compound  symmetry  case  theory  remark  result  experiment
MgGePb2N4  Aem2  -  optB88-vdW  -  volume 16.3 Å³/atom  -
BiSb<sub>5</sub>Te<sub>9</sub>  -  two-dimensional structure  LAK  -  ionization energy 5.14 eV  -
calcium titanium trioxide  No. 74  -  MACE-MPA-0 (machine-learned potential)  -  energy of formation -3.29 eV/atom  CaTiO3 (Pnma): formation enthalpy -1658.5 kJ/mol (298 K)
B2 NbRu  -  -  MACE-MPA-0 (machine-learned potential)  -  volume 16.1 Å³/atom  volume 16.14 Å³/atom (diffraction)
Co<sub>4</sub>Pd<sub>3</sub>Ni  No. 38  -  PBEsol  -  energy of formation 0.07 eV/atom  -
wurtzite GaN  P63mc  -  Stillinger-Weber (force field)  -  volume 11.5 Å³/atom  volume 11.52 Å³/atom (diffraction)
KLiTe  No. 129  -  PBEsol  doubtful  hole mass (harmonic mean over directions) 0.609 m_e  -
Rh<sub>3</sub>Co<sub>7</sub>  No. 156  +1% isotropic strain within the (0001) plane  PBEsol  -  calculated band gap 0.00 eV  -
lithium metaniobate  No. 12  -  PBEsol  -  volume 12.0 Å³/atom  LiNbO3 (R3c): volume 10.62 Å³/atom (293 K, diffraction)
In<sub>4</sub>Te<sub>2</sub>SeS  No. 156  -3% isotropic strain within the (0001) plane  PET-OMat-S+D3(BJ) (machine-learned potential)  -  volume 30.3 Å³/atom  -
TaCoIr  No. 74  -  SevenNet-l3i5 (machine-learned potential)  -  lowest optical phonon at the zone centre (negative if imaginary) -48.96 cm⁻¹  -
TaN  P-62m  -0.8% uniaxial strain along [0001]  PBEsol  -  volume 11.2 Å³/atom  unstrained TaN (P-62m): volume 11.34 Å³/atom (diffraction)
CaLaScO<sub>4</sub>  No. 107  -  PBE  doubtful  hole mass (harmonic mean over directions) 0.934 m_e  -
germanium monophosphide  -  two-dimensional structure, ε<sub>biax</sub> = -1% in plane  PBE0@PBE  -  calculated smallest direct gap 3.242 eV  -
AlGaO<sub>3</sub>  No. 62  -  HSE03  -  calculated band gap 4.32 eV  AlGaO3 (alloy, R-3c): band gap 6.45 eV (film, XPS energy-loss onset)
Al<sub>4</sub>As<sub>3</sub>Sb  No. 38  constrained to the Ga<sub>4</sub>As<sub>3</sub>Sb lattice  GFN1-xTB (tight binding)  -  bulk modulus 35 GPa  -
Pd<sub>3</sub>Au<sub>3</sub>Sn<sub>2</sub>  No. 25  -  PBE  -  energy of formation -0.19 eV/atom  -
ZrSnSSe<sub>3</sub>  No. 156  +2% isotropic strain within the (0001) plane  LDA  -  energy relative to the unstrained cell 8.635 meV/atom; mean in-plane stress, positive in tension 2.738 GPa  -
SiGe  Pmma  at 6 GPa  SevenNet-l3i5 (machine-learned potential)  without LO-TO splitting  top optical phonon 494 cm-1  Si0.5Ge0.5 (diamond-type random alloy, Fd-3m): highest zone-centre phonon 490 cm⁻¹ (film, 300 K, Raman scattering)
ZrTa2Si6  C222  -  PET-OMat-S (machine-learned potential)  -  energy of formation -0.48 eV/atom  -
Cu<sub>2</sub>CdSnO<sub>4</sub>  No. 99  -  rev-vdW-DF2  -  density of states within about 0.2 eV of the Fermi level 0.298 states/eV per atom; spin polarisation near the Fermi level -5.84 %; largest spin moment on one atom 0.098 μB  -
W3MoS2Se6  Pm  +3% uniaxial strain along [010]  optB88-vdW  -  hole mass (harmonic mean over directions) 0.829 m_e; energy relative to the unstrained cell 9.500 meV/atom; uniaxial stress, positive in tension 4.751 GPa  -
Ba<sub>2</sub>Bi<sub>2</sub>O<sub>5</sub>  No. 14  -  SCAN  doubtful: it includes the strain energy of another functional's geometry  energy of formation -2.05 eV/atom  -
wurtzite copper monobromide  -  -  PBE0  -  calculated band gap 2.05 eV  CuBr (zinc blende, F-43m): band gap 3.05 eV (298 K)
HfTa<sub>3</sub>C<sub>4</sub>  No. 12  -  RPBE  -  density of states within about 0.2 eV of the Fermi level 0.288 states/eV per atom  -
rutile-type zirconium oxide  No. 136  +1% isotropic strain within the (001) plane  MACE-MPA-0+D3(BJ) (machine-learned potential)  -  energy relative to the unstrained cell 2.535 meV/atom; mean in-plane stress, positive in tension 3.052 GPa  -
KAs<sub>4</sub>O<sub>6</sub>I  No. 191  (0001)-plane biaxial strain: +1.5%, cell clamped out of plane  SCAN  -  mean electron mass 0.36 m_e  -
Heusler LiAg2In  Fm-3m  -  rVV10  -  density of states within about 0.2 eV of the Fermi level 0.293 states/eV per atom; mean Fermi velocity 12.02 10⁵ m/s  -
Ag2CoSnS4  Fmm2  -  HSEsol  -  net moment 0.00 μB/atom  -
In<sub>4</sub>PbSiP<sub>4</sub>  No. 38  -  PBE  doubtful: it includes the strain energy of another functional's geometry  energy of formation 0.12 eV/atom  -
Fe4Co  Fmmm  -  PBEsol  doubtful  density of states within about 0.2 eV of the Fermi level 1.004 states/eV per atom  -
Ti<sub>4</sub>CN<sub>3</sub>  No. 65  +1% isotropic strain within the (100) plane  PBEsol  -  volume 9.6 Å³/atom  -